First-principles data

tetragonal Fe₂SeTe [P4mm]
functional: MACE-MPA-0 (machine-learned potential)
remark: doubtful: it includes the strain energy of another functional's geometry
formation energy: -0.14 eV/atom

trigonal Sn₆CuCo₅ [P-3m1]
functional: PET-OMat-S (machine-learned potential)
formation energy: -0.03 eV/atom

orthorhombic PbAu₄SiSb₄ [Amm2]
functional: GGA-PBE
remark: doubtful: it includes the strain energy of another functional's geometry
formation energy: 0.16 eV/atom

monoclinic C₂Ge₃Si₇ [Cm]
functional: GGA-PBEsol
formation energy: 0.49 eV/atom

trigonal TiSiC₂ [P3m1], P3m1 atomic arrangement with 12% mixed pairs
functional: SevenNet-l3i5 (machine-learned potential)
formation energy: -0.18 eV/atom

rhombohedral InAg [R-3m]
functional: MACE-MPA-0 (machine-learned potential)
formation energy: 0.01 eV/atom

Ir2Cu [I4/mmm]
functional: GGA-PBE
formation energy: 0.11 eV/atom

rhombohedral Ru₄Mn₂NbTa [R-3m]
functional: GGA-PBEsol
remark: doubtful: it includes the strain energy of another functional's geometry
formation energy: -0.16 eV/atom

monoclinic NiCsSi₃O₈ [C2]
functional: PBE+U
formation energy: -2.69 eV/atom

tetragonal HfGeN₂ [P4/mmm]
functional: GGA-PBEsol
remark: doubtful: it includes the strain energy of another functional's geometry
formation energy: -0.68 eV/atom

WMo3Se4Te4 [Imm2]
functional: rVV10
formation energy: -0.34 eV/atom

tetragonal WTiN₂ [P4/mmm]
functional: GGA-PBEsol
formation energy: -0.97 eV/atom

orthorhombic PtWSi [Pnma]
functional: PET-OMAD-S (machine-learned potential)
formation energy: -0.33 eV/atom

orthorhombic NiRuGeSi [Pmn2₁]
functional: revTPSS
remark: doubtful: it includes the strain energy of another functional's geometry
formation energy: -0.51 eV/atom

monoclinic AlGaIn₂O₆ [Cm]
functional: r²SCAN
remark: doubtful: it includes the strain energy of another functional's geometry
formation energy: -2.17 eV/atom

monoclinic MnCdSeTe [Cm]
functional: PET-OMat-S (machine-learned potential)
formation energy: -0.38 eV/atom

orthorhombic CaSrO₂ [Pnma]
functional: DFT-LDA
formation energy: -3.28 eV/atom

Tm2Co2Tl [Pmc21]
functional: GGA-PBE
formation energy: -0.21 eV/atom

SnPtTe4 [P-3m1]
functional: GGA-PBE
remark: doubtful: it includes the strain energy of another functional's geometry
formation energy: -0.24 eV/atom

gallium(III) nitride
functional: revPBE
remark: doubtful: it includes the strain energy of another functional's geometry
formation energy: -0.32 eV/atom
experiment: formation enthalpy -100 kJ/mol

rhombohedral Co₂Ba₂CsF₉ [R3m]
functional: PBE+U
formation energy: -3.23 eV/atom

hexagonal Ni₁₃Nd₃B₂ [P6/mmm]
functional: GGA-PBE
formation energy: -0.37 eV/atom

RbScF4 [P4/mbm]
functional: PET-MAD-S 1.6 (machine-learned potential)
formation energy: -3.90 eV/atom

monoclinic ZnMg₃O₄ [C2/c]
functional: GGA-PBEsol
formation energy: -2.47 eV/atom